Calculated properties

hexagonal TaWMoP₃ (P-6)
functional: PET-OMAD-S (machine-learned potential)
elastic constant C44: 184.2 GPa
Poisson's ratio (Hill average): 0.277
longitudinal speed of sound in a polycrystal: 5.935 km/s
transverse speed of sound in a polycrystal: 3.298 km/s
elastic Debye temperature: 447.8 K

fcc Pd
functional: PBE
elastic constant C44: 67.68 GPa
Poisson's ratio (Hill average): 0.376
longitudinal speed of sound in a polycrystal: 4.473 km/s
transverse speed of sound in a polycrystal: 1.995 km/s
elastic Debye temperature: 268.9 K
observed: C44 71.2 GPa (fcc, 0 K), Poisson's ratio 0.394 (fcc), longitudinal speed of sound 4.599 km/s (298 K, quasi-isotropic), transverse speed of sound 1.932 km/s (polycrystal, 293 K), Debye temperature 275 K (from elastic constants, elastic constants extrapolated to 0 K)

trigonal Ga₄TeSe₂S (P3m1)
functional: PET-MAD-S 1.6+D3(BJ) (machine-learned potential)
elastic constant C44: 10.48 GPa

rhombohedral MgGeN₂ (R3m)
functional: PBE
elastic constant C44: 53.45 GPa
Poisson's ratio (Hill average): 0.273
longitudinal speed of sound in a polycrystal: 7.240 km/s
transverse speed of sound in a polycrystal: 4.046 km/s
elastic Debye temperature: 580.8 K